DFT results

* RbK2TaSe4 (No. 121): r²SCAN atomic volume 37.6 A^3/atom
* RbC (No. 71): HSE atomic volume 30.6 A^3/atom
* Mg2ZnSSe2 (No. 44): GGA-PBEsol atomic volume 23.6 A^3/atom
* MgZrIrTl (No. 216): r²SCAN atomic volume 18.3 A^3/atom
* Zr2S (No. 63): HSE atomic volume 20.1 A^3/atom
* MgYAl (No. 194): HSE atomic volume 23.6 A^3/atom
* Sr4Ir2Pt2C3N (Fmmm): MACE-MPA-0 (machine-learned potential) atomic volume 20.2 A^3/atom
* aluminium niobate (No. 216): PBEsol+U atomic volume 23.7 A^3/atom
* MnGaGe (No. 129), -2.4% [100] uniaxial strain: r²SCAN atomic volume 15.6 A^3/atom
* rock-salt NbC (Fm-3m), +0.75% uniaxial strain along [111]: HSE atomic volume 11.1 A^3/atom [experiment: unstrained NbC (Fm-3m): volume = 11.16 Å³/atom (diffraction)]
* NaLiTeO4 (No. 82), +1.6% [110] uniaxial strain: HSE atomic volume 16.6 A^3/atom
* LiIn2BiS2 (No. 119): r²SCAN atomic volume 27.2 A^3/atom
* BaIrSiO6 (No. 149), +2% [11-20] uniaxial strain: SevenNet-l3i5 (machine-learned potential) atomic volume 14.3 A^3/atom
* Co2NiGe2 (No. 160), pressure: 12 GPa: AM05 atomic volume 11.0 A^3/atom
* ordered In0.25Ga0.75P0.75As0.25 (No. 38), -0.5% [001] uniaxial strain: r²SCAN atomic volume 22.2 A^3/atom
* Hf2WPd (No. 65): GGA-PBEsol (remark: doubtful: it relaxed to a cell whose proportions differ from the given one's by over 8%) atomic volume 17.8 A^3/atom
* Hf3Ni2Ga (No. 123): BEEF-vdW atomic volume 16.9 A^3/atom
* CdAl4P4Te (R3m), +1% uniaxial strain along [11-20]: GGA-PBEsol atomic volume 22.7 A^3/atom
* YScCu2O2Te2 (P4mm): r²SCAN atomic volume 17.7 A^3/atom
* AgHg2GaTe4 (No. 121): r²SCAN atomic volume 33.0 A^3/atom
* Li3YAs2 (P-3m1): PET-OMat-S (machine-learned potential) atomic volume 17.6 A^3/atom
* Zr3S5Te (No. 156): LDA atomic volume 22.1 A^3/atom
* Ti2CAs (No. 160): SevenNet-0 (machine-learned potential) atomic volume 13.5 A^3/atom
* CaMgAu2 (P4/mmm): r2SCAN+SOC atomic volume 20.3 A^3/atom